crystal	symmetry	case	method	remark	result	expt.
Fe1 Ni2 Ti1	I4/mmm, no. 139	in the unit cell of TiFePt2	r2SCAN	doubtful	average nearest-neighbour interatomic distance 2.726 Å; mean distance between the nickel site and the 12 closest atoms 2.734 Å	-
Ag1 Cd2 Cu3 S8 Si2	C2, no. 5	-	WC	doubtful: it includes the strain energy of another functional's geometry	formation energy from the elements -0.51 eV/atom	-
Al5 Cu3	C2/m, no. 12	pressure: 4 GPa	r2SCAN	-	D(E) averaged from about 0.2 eV below to about 0.2 eV above E_F 0.306 states/eV per atom	-
Al1 Ga1 In5 P7	R3m, no. 160	-2.4% equibiaxial strain in (0001)	r2SCAN	-	CBM effective mass 0.13 mₑ	-
Co1 Ru5 Sn6	C2/m, no. 12	+2.4% equibiaxial strain in (001)	HSE06	-	D(E) averaged from about 0.4 eV below to about 0.4 eV above E_F 0.328 states/eV per atom; spin polarization near the Fermi level -26.63 %; highest spin moment of any atom 2.006 μ_B	-
titanium disulphide	P63mc, no. 186	-	r2SCAN+rVV10	doubtful: the gap is so narrow that the bands may be inverted	directionally averaged hole effective mass (harmonic mean) 0.220 mₑ	-
Ir3 O8 Ru1	R-3, no. 148	-	PBEsol+DMFT	-	maximum dynamically screened moment of a d shell in the paramagnetic state 0.411 μ_B; max. instantaneous d moment 1.518 μ_B; quasiparticle mass enhancement 1.123	-
Ru2Al3	I4/mmm	-1.5% biaxial strain in the (001) plane	r2SCAN	-	strain perpendicular to the (001) plane 1.237 %	-
Al5 Cu3 Pt2	P4/mmm, no. 123	ε = +3.6% along [110], all other strain components zero	PBEsol	-	D(E) averaged from about 0.2 eV below to about 0.2 eV above E_F 0.286 states/eV per atom; strain energy E_s 9.124 meV/atom; uniaxial tensile stress (negative in compression) 6.073 GPa	-
C2 Hf3 Sc1 Te2	P-3m1, no. 164	ordering with P-3m1 symmetry, 17% of pairs unlike	PBEsol	-	formation energy from the elements -0.94 eV/atom	-
Co4 Fe3 Ni1	P-4m2, no. 115	-	LDA	doubtful	total magnetic moment per atom 0.79 μ_B/atom	-
ZrMnPt2	I-4m2	spins parallel	PBEsol	-	D(E) averaged from about 0.4 eV below to about 0.4 eV above E_F 0.513 states/eV per atom; spin polarization near the Fermi level -42.48 %; highest spin moment of any atom 3.382 μ_B	-
As4 Ge1 Si1 Zn2	I-42m, no. 121	-	MACE-MPA-0 (machine-learned potential)	-	incompressibility 64 GPa	-
Ag2HfS2Se	C2/m	-	HSE06	-	average volume per atom 23.2 Å³ per atom	-
β-SnS	Cmcm	+0.8% uniaxial strain along [010]	TASK	-	strong optical absorption onset E_onset at 10 μm⁻¹ 1.987 eV; spectral reflectance at 589 nm 41.09 %; refractive index n (λ = 589 nm) 4.454; extinction coefficient k at 589 nm 0.706; refractive index n (λ = 193 nm) 1.337; extinction coefficient k at 193 nm 2.058	unstrained SnS (orthorhombic): refractive index 3.6 (single crystal, infrared, extrapolated to zero wavelength, excluding lattice and free-carrier parts, infrared reflection)
Na6PO5Br	F-43m	-	PBEsol	-	D_calc 2.622 g/cm³; average nearest-neighbour interatomic distance 2.051 Å; cell length a 9.409 Å; mean distance between the sodium site and the 3 closest atoms 2.271 Å	-
Ba2 Co1 N1 Pt1	P4/mmm, no. 123	pressure: 2 GPa	HSE06	-	total magnetic moment per atom 0.00 μ_B/atom	-
hexagonal cadmium(II) telluride	-	-	MACE-MPA-0 (machine-learned potential)	-	average volume per atom 36.9 Å³ per atom	CdTe (F-43m): volume 34.01 Å³/atom (diffraction)
CrRhTe	Cmcm	at 4 GPa	HSE06+D3(BJ)	-	calculated energy band gap 0.00 eV	-
Fe1 Li1 O6 Pb2	I4/m, no. 87	-	r2SCAN	-	formation energy from the elements -1.25 eV/atom	-
C2H7N3O2	P-1	-1.2% biaxial strain in the (010) plane	HSE06+D3	-	cell length a 4.213 Å; b lattice parameter 6.315 Å; length of lattice vector c 8.387 Å; D_calc 1.628 g/cm³; average nearest-neighbour interatomic distance 1.125 Å; smallest first-neighbour distance of carbon 1.088 Å	C2H7N3O2 (P-1): a = 4.345, b = 6.295, c = 8.543 Å (single crystal, 293 K, single-crystal X-ray diffraction, on the paper's own axes)
Ta2Se	C2/m	-	PBEsol	-	D(E) averaged from about 0.4 eV below to about 0.4 eV above E_F 0.515 states/eV per atom	-
YTaN2O	P4mm	on the lattice of LaTaN2O	HSE06	-	calculated energy band gap 1.73 eV	unstrained YTaN2O (alloy, Pnma): band gap 2.1 eV (diffuse reflectance)
Cl4 Sb4 Se3 Te1	P3m1, no. 156	-1.6% equibiaxial strain in (0001)	MACE-MPA-0+D3(BJ) (machine-learned potential)	-	average volume per atom 29.7 Å³ per atom	-